| Formula | Symmetry | System | Method | Remark | Result | expt. |
|---|---|---|---|---|---|---|
| AgF2H | R-3m | - | HSE | - | computed band gap 3.55 eV | - |
| Pd5Ni7 | Cmmm | - | GGA-PBEsol | - | net moment 0.54 μB/atom | - |
| TiMoTaC3 | C2/m | - | GGA-PBEsol | - | volume 10.3 Å³/atom | - |
| NbZrSe2Te2 | Cm | - | r2SCAN+D3(BJ) | - | density 6.367 g/cm³; mean distance to the nearest neighbour 2.693 Å; lattice constant a 14.52 Å; lattice constant b 3.709 Å; lattice constant c 6.446 Å; β of the conventional cell 116.2 ° | - |
| PbTaNO2 | P4mm | at the lattice parameters of CaTaNO2 | r²SCAN | doubtful | mean electron mass 0.59 m_e | - |
| W2VSe4Te2 | P3m1 | -3% biaxial strain in (0001), no Poisson relaxation | rVV10 | - | density of states within about 0.2 eV of the Fermi level 0.300 states/eV per atom; spin polarisation near the Fermi level -25.15 %; largest spin moment on one atom 0.706 μB; mean in-plane stress, positive in tension -4.969 GPa | - |
| TaMn2In | P4/mmm | treated as non-magnetic | GGA-PBEsol | - | density of states within about 0.4 eV of the Fermi level 1.555 states/eV per atom; energy relative to the ferromagnetic start 118.4 meV per Mn atom | - |
| Cr2Al | P-3m1 | up-up-down magnetic order | r²SCAN | - | net moment 0.00 μB/atom | - |
| UIr3B2 | P6/mmm | - | r²SCAN | - | density of states within about 0.2 eV of the Fermi level 0.484 states/eV per atom; spin polarisation near the Fermi level 51.89 %; largest spin moment on one atom 2.107 μB | - |
| rhombohedral LaNiO3 | - | (0001) biaxial strain, ε = +1.5% | r²SCAN | - | lattice constant a 5.506 Å; lattice constant c 12.93 Å; density 7.207 g/cm³; mean distance to the nearest neighbour 2.048 Å; shortest distance from O to its first shell of neighbours 1.940 Å; longest distance from O to its first shell of neighbours 1.940 Å | unstrained LaNiO3 (rhombohedral, R-3c): density = 7.219 g/cm³; unstrained LaNiO3 (trigonal (rhombohedral) perovskite, R-3c): a = 5.462, c = 13.178 Å (300 K, hexagonal setting, powder XRD) |
| titanium diboride | R-3m | - | GGA-PBEsol | - | energy of formation -0.71 eV/atom | TiB2 (P6/mmm): formation enthalpy = -77.4 kcal/mol (298 K, oxygen bomb calorimetry) |
| Ti2CoPd2Si4 | P-3m1 | - | GGA-PBEsol | - | energy of formation -0.51 eV/atom | - |
| K3ScCo2O6 | Pnnm | - | r²SCAN | - | net moment 0.00 μB/atom | - |
| Rb2Sb2SSe3 | P1 | - | GGA-PBEsol | - | transverse speed of sound in a polycrystal 1.245 km/s; elastic Debye temperature 127.0 K | - |
| MnCo4Pt | P2/m | +3% uniaxial strain along [100] | r²SCAN | - | net moment 1.87 μB/atom | - |
| Pt3In | I4/mmm | - | MN15-L | - | density of states within about 0.2 eV of the Fermi level 0.715 states/eV per atom; mean Fermi velocity 4.180 10⁵ m/s | - |